DFT results

## CsRbInBr₅ in Pmmm
B3LYP results
calculated band gap: 3.15 eV

## Co₆Ga₅Al in Cmmm
PET-OMat-S (machine-learned potential) results
compression modulus: 172 GPa

## Ca₂Pd₃Bi in R3̄m
r2SCAN results
unit-cell parameter a: 5.686 Å
unit-cell parameter c: 13.57 Å

## SrBi₂O₄ in C2/m, S substitutional on O (SO) (site 2 of 4), 12.5% S substitution
MGGAC results
calculated maximum bandgap in the neighbourhood of the Fermi energy: 2.966 eV
calculated energy gap between occupied and unoccupied states: 2.966 eV

## ScHfAg4 in P4/mmm
r2SCAN results
electronic density of states near the Fermi level (within about 0.2 eV): 0.438 states/eV per atom

## Sr2SnO4 in Cmce, In substituting for Sn, 1 in 4
PBEsol results
ΔE_sub: 2.61 eV

## MoInO₄ in C2/c
PBEsol results
formation energy: -1.81 eV atom⁻¹

## Ba₅SrS₆ in C2/m
HSE06 results
calculated band gap: 3.16 eV

## Ru3Rh in P63/mmc, Pt substituting for Ru, 1 in 18
r2SCAN results
ΔE_sub: 0.12 eV

## AuAsO₃ in C2/m, neutral O-site vacancy (VO) (2-fold site), relative to the pure elements, supercell of 30 atoms
SevenNet-l3i5 (machine-learned potential) results
formation energy: 2.10 eV

## Au3SnSb2 in Fmmm
r2SCAN results
elastic Debye temperature θ_D: 164.7 K

## Cr3Si-type Ta₃Pt
r2SCAN results
electronic density of states near the Fermi level (within about 0.4 eV): 0.941 states/eV per atom

## Cd2HgSe2Te in Cm, (010) surface, 11.0 Å film
LDA results
remark: doubtful: it includes the strain energy of another functional's geometry
surface energy γ: 0.34 J/m2

## Ca₅Ag₄Zn(101) in P4/mmm, 7.2 Å thin film
BEEF-vdW results
remark: doubtful: it includes the strain energy of another functional's geometry
surface energy γ: 0.74 J/m2

## perovskite KVF3 in Pm-3m, neutral F vacancy, 40-atom cell, from the pure elements
PBEsol results
remark: not the ground state
formation energy: 5.78 eV

## IrO2 in P42/mnm
r2SCAN results
unit-cell parameter a: 4.487 Å
unit-cell parameter c: 3.162 Å
crystal density: 11.70 g cm⁻³
average nearest-neighbor distance ⟨d_NN⟩: 1.959 Å
smallest interatomic separation: 1.959 Å
measured: a = 4.499, c = 3.153 Å (rutile, 300 K, synchrotron powder XRD), density 11.7 g/cm³ (tetragonal, 298 K)

## Mg₃Ti₅BiO₁₅ in P1, dopants close together
HISS results
remark: doubtful: it includes the strain energy of another functional's geometry
defect pairing energy (negative when pairing is favourable): -1.063 eV

## Ba2MgSn6 in P-3m1
r2SCAN results
unit-cell parameter a: 7.040 Å
unit-cell parameter c: 6.371 Å
crystal density: 6.141 g cm⁻³
average nearest-neighbor distance ⟨d_NN⟩: 3.176 Å
smallest interatomic separation: 3.028 Å

## MgPt₂Zn₂Ga₂ in R3̄m
HSE06 results
calculated band gap: 0.00 eV

## Sr₂Pt₄Ga₃Si in C222, Ge substitutional on Ga (GeGa) (4-fold site), 1 out of 9
SOGGA results
remark: doubtful: it includes the strain energy of another functional's geometry
ΔE_sub: 0.07 eV

## NaAg₃Al₂B₂S₈ in C2
PBEsol results
crystal density: 3.809 g cm⁻³
average nearest-neighbor distance ⟨d_NN⟩: 2.125 Å
unit-cell parameter a: 7.856 Å
b lattice parameter: 9.585 Å
unit-cell parameter c: 7.858 Å
lattice angle β of the conventional cell: 90.02 deg

## Cd₆Zn₂SSe₇ in P3m1, neutral native S interstitial (Sᵢ), 48-atom supercell
DD-r2SCANH results
calculated maximum bandgap in the neighbourhood of the Fermi energy: 1.828 eV
calculated energy gap between occupied and unoccupied states: 1.828 eV

## WSe3 in P21/m
mBEEF results
electronic density of states near the Fermi level (within about 0.4 eV): 0.352 states/eV per atom

## Sr2YSbO6 in R-3, (11-20) surface, 11.7 Å film
rVV10 results
remark: doubtful: it includes the strain energy of another functional's geometry
surface energy γ: 1.38 J/m2